When corundum-type Ti<sub>2</sub>O<sub>3</sub> is calculated with r²SCAN0 (remark: in its own antiferromagnetic order), the total magnetic moment per atom is 0.00 Bohr magnetons per atom.
We ran HSE06 with spin-orbit coupling on Na<sub>2</sub>Zn<sub>3</sub>(SeO<sub>3</sub>)<sub>4</sub> (C2/c) (at the r²SCAN equilibrium geometry) and found that its calculated energy gap is 5.11 eV.
We ran LAK on NdB<sub>6</sub> (Pm-3m) and found that its E<sub>form</sub> is -0.52 eV per atom. In the lab, it shows a formation enthalpy of -327 kJ/mol, or -0.484 eV per atom (at 298 K).
When Tl<sub>3</sub>PS<sub>4</sub> (Pnma) (r2SCAN+rVV10 optimized structure) is calculated with G0W0 from r²SCAN, plus r²SCAN's shift by spin-orbit coupling, the calculated energy gap is 2.93 eV. Experimentally, Tl3PS4 (Pnma) has a band gap of 2.2 eV (from P K emission and absorption edges, error 0.3 eV, X-ray emission and absorption).
We ran GGA-PBEsol on hauerite (MnS<sub>2</sub>) (Pa-3) and found that its atomic volume is 13.4 Å3/atom. Experiment gives it a volume of 18.76 Å³/atom (diffraction).
We ran SCAN on CaZn<sub>2</sub>P<sub>2</sub> (P-3m1) and found that its a-axis length is 4.002 Å and its unit-cell parameter c is 6.783 Å. In the lab, it shows a = 4.038, c = 6.836 Å (CaAl2Si2 type, X-ray diffraction).
We ran r²SCAN+D3 on rhombohedral NiS (remark: D3 may have made this false) and found that its E<sub>form</sub> is -0.48 eV per atom. In experiments on NiS (R3m), the formation enthalpy is -84.9 kJ/mol (millerite, 298 K).
We ran r²SCAN0 on hexagonal Pd<sub>2</sub>Ge and found that its atomic volume is 14.7 Å3/atom.
When defect chalcopyrite ZnIn<sub>2</sub>Te<sub>4</sub> (r2SCAN+rVV10 optimized structure) is calculated with HISS, the calculated smallest valence-to-conduction band separation at the same k-point is 2.02 eV. In the lab, it shows a smallest direct gap of 1.87 eV (reflectivity).
When TmIn3 (Pm-3m) is calculated with PBE0, the a-axis length is 4.584 Å. Experiment gives it a = 4.561 Å (diffraction).
When BaMn<sub>2</sub>P<sub>2</sub> (I4/mmm) is calculated with BLYP, the longitudinal sound speed is 4.31 km s⁻¹, the transverse sound velocity v<sub>t</sub> is 2.51 km s⁻¹ and the Debye temperature θ<sub>D</sub> is 294 K. As measured, it has a Debye temperature of 348 K (ThCr2Si2-type tetragonal, single crystal, calorimetric, low-temperature heat capacity).
When cotunnite-type PbBr2 (Pnma) is calculated with optB86b-vdW, the E<sub>form</sub> is -0.93 eV per atom. When it is measured, the formation enthalpy is -66.2 kcal/mol, or -0.957 eV/atom (PbCl2 type, 298 K).
When ZrIrSn (P-62c) is calculated with RPBE, the E<sub>form</sub> is -0.71 eV per atom.
We ran r²SCAN on Ti<sub>2</sub>AlN (P6<sub>3</sub>/mmc) and found that its binding energy per atom relative to free atoms is 5.73 eV per atom.
When Ba<sub>4</sub>Au<sub>3</sub>Ge<sub>20</sub> (Pm-3n) is calculated with revTPSS, the a-axis length is 10.789 Å. In experiments on it, a = 10.797 Å (clathrate type I, 298 K).
We ran r²SCAN+D4 on ZrTe<sub>3</sub>O<sub>8</sub> (Ia-3) and found that its E<sub>form</sub> is -1.79 eV per atom.
We ran r²SCAN on wolframite-type MgWO4 (P2/c) and found that its calculated smallest valence-to-conduction band separation at the same k-point is 3.86 eV. Experimentally, MgWO4 (P2/c) has an optical gap of 4.17 eV (at an unstated temperature, by ultraviolet–visible spectroscopy, on a sample made by solid-state reaction).
We ran rev-vdW-DF2 on SrAuSi<sub>3</sub> (I4mm) and found that its a-axis length is 4.447 Å and its unit-cell parameter c is 9.851 Å. In experiments on it, a = 4.409, c = 9.947 Å.
We ran r²SCAN on L12 YbIn<sub>3</sub> and found that its E<sub>form</sub> is -0.48 eV per atom.
When EuZn2P2 (P-3m1) is calculated with optB88-vdW, the E<sub>form</sub> is -0.78 eV per atom.
We ran HSE on CdO (Fm-3m) and found that its a-axis length is 4.705 Å. In the lab, it shows a = 4.69 Å.
When Rb<sub>2</sub>Zn<sub>3</sub>(SeO<sub>3</sub>)<sub>4</sub> (P2<sub>1</sub>/c) is calculated with r²SCAN, the a-axis length is 14.129 Å, the b-axis lattice constant is 7.113 Å, the unit-cell parameter c is 14.868 Å and the lattice angle β is 94.88 degrees.
When La2S3 (Pnma) is calculated with AM05, the longitudinal sound speed is 4.88 km s⁻¹, the transverse sound velocity v<sub>t</sub> is 2.65 km s⁻¹ and the Debye temperature θ<sub>D</sub> is 303 K. In the lab, it shows a Debye temperature of 317 K (α).
We ran optB86b-vdW on perovskite LaRhO<sub>3</sub> and found that its calculated smallest valence-to-conduction band separation at the same k-point is 0.58 eV. Experiment gives it a band gap of 1.35 eV.